We ran DFT (LDA) on ordered Mg0.4Zn0.6Se in I4/mmm and found that its theoretical band gap Eg is 0.00 eV.
When SrCu2O3 in Pmmn (-1.5% uniaxial strain along [001], other dimensions held) is calculated with HSE12s, the theoretical band gap Eg is 0.00 eV.
We ran GW (G₀W₀@r2SCAN) on GaAl4N5 in I4/m (+0.5% uniaxial strain along [001]) and found that its theoretical band gap Eg is 5.16 eV.
We ran r2SCAN+D3(BJ) on SrMgGe in Pnma (in the unit cell of SrMgSi) and found that its theoretical band gap Eg is 0.26 eV.
When BaAgSeF in P4/nmm is calculated with SG4, the theoretical band gap Eg is 1.30 eV.
We ran ωB97X on ZnZrF6 in R-3 (-0.8% uniaxial strain along [0001]) and found that its theoretical band gap Eg is 13.58 eV.
We ran DFT-HSE06 on Sb4AlP4As in I-4m2 (in the unit cell of In4AlP4As) and found that its theoretical band gap Eg is 0.00 eV.
In the lab, unstrained LiZnN (F-43m) shows a band gap of 1.91 eV (at an unstated temperature). When Nowotny–Juza LiZnN (under uniaxial strain of -0.5% in the [111] direction) is calculated with HSE06@PBE, the theoretical band gap Eg is 1.93 eV.
When PbS2 in Pnnm is calculated with DFT-HSE06, the theoretical band gap Eg is 1.18 eV.
Experiment gives unstrained ZnCN2 (I-42d) a band gap of 4.32 eV (indirect gap). We ran rev-vdW-DF2 on ZnCN2 in I-42d (under uniaxial strain of -1.5% in the [110] direction) and found that its theoretical band gap Eg is 3.32 eV.
When ordered PtSe1.2Te0.8 in P3m1 (under uniaxial strain of +2.25% in the [11-20] direction, other dimensions fixed) is calculated with HSEsol, the theoretical band gap Eg is 0.00 eV.
We ran DFT-PBEsol on InGaSSe2 in Cc (-1.5% biaxial strain in (010), no Poisson relaxation) and found that its theoretical band gap Eg is 0.97 eV.
We ran HISS on Hg2PbSSe2 in P3m1 and found that its theoretical band gap Eg is 0.93 eV.
We ran DFT-HSE06 on In4Sb3As in Pm-3m and found that its theoretical band gap Eg is 0.00 eV.
When PbHgS2 in P3m1 (on the lattice of CdHgS2) is calculated with MS2, the theoretical band gap Eg is 0.17 eV.
We ran DFT-HSE06 on Cd3Sn2SeTe4 in I4mm and found that its theoretical band gap Eg is 0.00 eV.
We ran DD-RSH-CAM on Sr2AgAuO4 in C2/m and found that its theoretical band gap Eg is 2.24 eV.
We ran DFT-HSE06 on YO2 in C2/m and found that its theoretical band gap Eg is 5.76 eV.
When Li2SrSiO4 in I-42m is calculated with GW (G₀W₀@HSE06), the theoretical band gap Eg is 8.38 eV.
We ran DFT-HSE06 on VAu2 in I4/mmm (remark: not the ground state) and found that its theoretical band gap Eg is 0.00 eV.
We ran OFR2 on CaCd2Zn2Te5 in R3m (under uniaxial strain of -1.5% in the [0001] direction) and found that its theoretical band gap Eg is 0.90 eV.
When TaOs3 in Pm-3m is calculated with DFT-HSE06, the theoretical band gap Eg is 0.00 eV.
We ran DFT-PBEsol on ordered Ga0.5Al0.5P0.25As0.75 in R3m and found that its theoretical band gap Eg is 1.11 eV.
We ran DFT-r2SCAN on Zr5NbN6 in P-6m2 and found that its theoretical band gap Eg is 0.00 eV.